First-principles data

orthorhombic Nb1 Pt3 (Fmmm, #69) | BEEF-vdW | volume 16 A^3/atom; vs measured: Nb1 Pt3 (P21/m): volume 15.35 Å³/atom (diffraction)
rhombohedral Bi4 S1 Se2 (R-3m, #166) | HSE06+D3(BJ) | density of states N(E) averaged over approximately E_F ± 0.2 eV 0.062 states/eV per atom
tetragonal Ca2 Si1 Sr1 (P4/mmm, #123) | DFT (LDA) (remark: doubtful) | density of states N(E) averaged over approximately E_F ± 0.2 eV 0.813 states/eV per atom
tetragonal Pt8 Ta1 (I4/mmm, #139) | DFT-r2SCAN (remark: without LO-TO splitting) | highest-frequency Γ mode without LO–TO splitting 177 cm-1
orthorhombic La4 Ru1 Zn1 (Cmmm, #65) | vdW-DF | volume 37 A^3/atom
BaScTe2F (P4/mmm) | PET-MAD-S 1.6 (machine-learned potential) | Voigt–Reuss–Hill shear modulus 33.60 GPa | Young's modulus E in the Hill approximation 83.28 GPa | elastic tensor component C11 106.7 GPa | elastic tensor component C12 29.79 GPa | elastic tensor component C13 18.58 GPa | elastic tensor component C33 132.4 GPa
tetragonal C2 Cs1 Cu1 (P4_2/mmc, #131) | r²SCAN+D3(BJ) (remark: without LO-TO splitting) | highest-frequency Γ mode without LO–TO splitting 1990 cm-1; vs measured: highest zone-centre phonon 1945 cm⁻¹ (powder, Raman)
monoclinic Cd1 F1 O2 Sb1 (P2_1/m, #11), biaxially strained by -0.5% in the (100) plane | HSE06+D3(BJ) | volume 15 A^3/atom
wurtzite-stannite MgCu2SiS4, biaxially strained by -1.2% in the (010) plane | DFT-r2SCAN | longest S–neighbour distance in the first coordination sphere 2.454 Å | out-of-plane strain ε_⊥ for the (010) orientation 1.183 %
tetragonal Cr2 La2 O3 S2 (I4/mmm, #139) | PET-OMat-S (machine-learned potential) (remark: not the ground state; without LO-TO splitting) | highest-frequency Γ mode without LO–TO splitting 512 cm-1
CuBOSe (Cc), at 6 GPa | HISS+SOC | calculated band-gap energy 2.9 eV
monoclinic ordered MoS0.5SeTe0.5 (Pm, #6) | HSE06+D3 | lattice parameter along the a axis 5.673 Å | cell parameter along the b axis 3.284 Å | lattice parameter c 6.884 Å | ρ_calc 6.811 g/cm³ | mean distance to the closest neighbouring atom 2.478 Å | conventional unit-cell parameter β 104.4 degrees
monoclinic In2 S4 Te1 (C2/m, #12), biaxially strained by -0.75% in the (001) plane | HSE06+D3 (remark: without LO-TO splitting) | highest-frequency Γ mode without LO–TO splitting 361 cm-1
CsK2Br3 (Immm) | LAK | volume 40 A^3/atom
orthorhombic Cu3 Pt1 Rh2 (Amm2, #38) | DFT-r2SCAN | lattice parameter along the a axis 3.818 Å | cell parameter along the b axis 3.760 Å | lattice parameter c 10.87 Å | ρ_calc 12.59 g/cm³ | mean distance to the closest neighbouring atom 2.574 Å | distance from platinum to the closest atom in its first coordination shell 2.630 Å
orthorhombic ordered PbSnSe0.5STe0.5 (Pmmm, #47) | MACE-MPA-0 (machine-learned potential) | volume 29 A^3/atom
Hf3CN2 (I4/mmm) | SevenNet-l3i5 (machine-learned potential) | Voigt–Reuss–Hill shear modulus 140.3 GPa | Young's modulus E in the Hill approximation 356.7 GPa | elastic tensor component C11 443.4 GPa | elastic tensor component C12 199.5 GPa | elastic tensor component C13 146.9 GPa | elastic tensor component C33 464.3 GPa
monoclinic ordered Mg0.25Hg0.25Zn0.25Cd0.25Te (Cm, #8), biaxially strained by -3% in the (010) plane | GAM (remark: without LO-TO splitting) | highest-frequency Γ mode without LO–TO splitting 228 cm-1
trigonal ordered Na0.5Li0.5BeP (P-3m1, #164) | PET-OMAD-S (machine-learned potential) | volume 15 A^3/atom
tetragonal ordered InP0.5Sb0.5 (I-42d, #122) | BEEF-vdW | elastic tensor component C44 30.43 GPa | ν_VRH 0.275 | Vickers hardness (empirical model) 3.509 GPa | longitudinal wave velocity of the polycrystalline aggregate 3.860 km s⁻¹ | transverse wave speed c_T in a polycrystalline solid 2.152 km s⁻¹ | elastic Debye temperature θ_D 225.6 K
triclinic Al2 Cd2 Te6 Zn1 (P1, #1) | DFT-PBEsol | harmonic average of the effective mass of holes over crystal directions 0.444 mₑ | Voigt–Reuss–Hill shear modulus 14.98 GPa | Young's modulus E in the Hill approximation 38.59 GPa | ν_VRH 0.288 | longitudinal wave velocity of the polycrystalline aggregate 3.095 km s⁻¹
CuGaSSe (I212121) | PET-MAD-S 1.6 (machine-learned potential) | E_f -0.7 eV per atom
trigonal Ga2 Ge1 Pd2 (P-3m1, #164) | DFT-PBEsol (remark: without LO-TO splitting) | highest-frequency Γ mode without LO–TO splitting 220 cm-1
cubic Ag1 In2 (Fm-3m, #225) | DFT-r2SCAN | elastic tensor component C44 20.86 GPa | ν_VRH 0.360 | longitudinal wave velocity of the polycrystalline aggregate 3.171 km s⁻¹ | transverse wave speed c_T in a polycrystalline solid 1.484 km s⁻¹ | elastic Debye temperature θ_D 172.0 K